Simulation summary

compound  space group  case  theory  remark  result  measured
Sr6In2NF  Fm-3m  Ga substituting for In, 1 in 8  rev-vdW-DF2  -  electronic density of states near the Fermi level (within about 0.4 eV) 0.640 states/eV per atom  -
HfTaNiSi2  C2/m  -  LDA  -  calculated band-gap energy 0.00 eV  -
Ta₂ZrC₃ (010) surface  C2/c  14.3 Å thick layer  r2SCAN+rVV10+SOC  -  electronic density of states near the Fermi level (within about 0.2 eV) 0.296 states/eV per atom  -
HfMn2  P63/mmc  -  r²SCAN  doubtful  volume per atom 14.2 Å3/atom  volume 14.79 Å³/atom (diffraction)
MoVSi (101̄0) surface  P6̄2m  23.0 Å thick layer  BEEF-vdW  -  electron work function 4.74 eV  -
BiAgSrSe₃ (010) surface  P2₁/m  6.3 Å thick layer  HSE  -  EA 3.62 eV  -
PbTe3  P4/nmm  P substituting for Te (next to 6 Te), 1 in 24  GGA-PBEsol  doubtful  electronic density of states near the Fermi level (within about 0.4 eV) 0.443 states/eV per atom  -
IrHf₄As (101) surface  P4/mcc  6.3 Å thick layer  GGA-PBEsol  doubtful: the differences between the cells may be largely numerical noise or rounding  electron work function 3.84 eV  -
NaHF₂  Pnnm  neutral H vacancy, 32-atom supercell  M06-SX  -  calculated HOMO-LUMO energy gap ΔE_HL 5.096 eV; net spin magnetic moment per cell 1 μB; maximum local spin moment 0.473 μB  -
CsI₄ (001) surface  P2₁/c  5.1 Å thick layer  GGA-PBEsol  -  valence band maximum below the vacuum level 5.69 eV  -
RuRh2Pt  I4/mmm  (100) surface, 3.8 Å film  HSE  -  electron work function 5.29 eV  -
Ir₂BaAs₂ (101) surface  I4/mmm  15.4 Å thick layer  r²SCAN  -  mean NN distance 2.587 Å; slab thickness between the outermost nuclei 14.66 Å; shortest nearest-neighbor distance 2.341 Å  -
YLaNa₂Se₄  P2/m  -  DD-r2SCANH  -  calculated widest gap in the density of states around E_F 3.405 eV; calculated HOMO-LUMO energy gap ΔE_HL 3.405 eV  -
L12 InAg₃  -  Pt replacing In, substitution level 1/8  r²SCAN  doubtful  substitutional energy -0.08 eV  -
Al₂PdZr₂ (100) surface  P4/mbm  12.9 Å thick layer  HSE  -  electronic density of states near the Fermi level (within about 0.2 eV) 0.299 states/eV per atom  -
ScIr2Ga4  R-3m  neutral Ga vacancy (11-fold site), 49-atom cell, from the pure elements  vdW-DF2  doubtful: it includes the strain energy of another functional's geometry  formation energy 0.02 eV  -
Al₃Ni₂Pd (101) surface  P4/mmm  13.8 Å thick layer  optB86b-vdW  doubtful: it includes the strain energy of another functional's geometry  surface formation energy 2.20 J/m2  -
FeLiCs₂Cl₆  -  thin film exposing the (110) face, thickness ≈ 14 Å, Br substituted for the outermost Cl  HISS  -  EA 5.29 eV  -
Zn2ZrGe2  Cmcm  (100) surface, 7.6 Å film  r²SCAN  -  electronic density of states near the Fermi level (within about 0.2 eV) 0.409 states/eV per atom  -
Pb₂AcNaS₄  I4/mmm  -  PET-OMat-S (machine-learned potential)  -  polycrystalline shear modulus in the Voigt-Reuss-Hill approximation 25.61 GPa; modulus of elasticity (Hill average) 65.17 GPa; c11 119.0 GPa; c12 19.24 GPa; c13 18.14 GPa; c33 85.68 GPa  -
chalcopyrite AgInSe2  I-42d  (110) surface, 4.3 Å film  LDA  -  EA 4.23 eV  -
K2LiScCl6  I4/m  Tl substituting for K, 1 in 10  LDA  doubtful: it includes the strain energy of another functional's geometry  substitutional energy 2.27 eV  -
Ga₅PdRh₄ (101) surface  P4/mmm  11.6 Å thick layer  mBEEF  -  electron work function 4.09 eV  -
Sn₂InSb₃  I4/mmm  S replacing Sb (next to 1 In and 5 Sn), substitution level 1/15  r²SCAN  doubtful  electronic density of states near the Fermi level (within about 0.4 eV) 0.434 states/eV per atom  -
La₄SbAs₂Te  P2/m  neutral Te vacancy, pure-element reservoirs, 32-atom supercell  r2SCAN+D3(BJ)  -  formation energy 4.77 eV  -
Ti4RuAg  P4/mmm  (110) surface, 6.4 Å film  HSEsol  doubtful: it includes the strain energy of another functional's geometry  surface formation energy 2.39 J/m2  -
AgLiBi₂Ba₂S₂Se₄  Amm2  -  PBEsol+D3  doubtful: it includes the strain energy of another functional's geometry  formation energy per atom -1.10 eV atom⁻¹  -
BiSb₃Se₄Te₂  Cm  -  LDA  -  electron effective mass 0.11 mₑ  -
CoFe₇ (112̄0) surface  P6̄m2  6.1 Å thick layer  HSE  doubtful  electron work function 3.71 eV  -
Cu₂Ni₅Ir  Immm  -  GGA-PBEsol  -  total magnetic moment per atom 0.11 μB/atom  -
chalcopyrite CdSiAs₂  -  Se replacing Cd, substitution level 1/10  GGA-PBEsol  -  substitutional energy 1.61 eV  -
Fe₅Hf  F4̄3m  -  HSE  -  electronic density of states near the Fermi level (within about 0.4 eV) 0.231 states/eV per atom; spin polarization near the Fermi level 24.50 %; maximum local spin moment 3.146 μB  -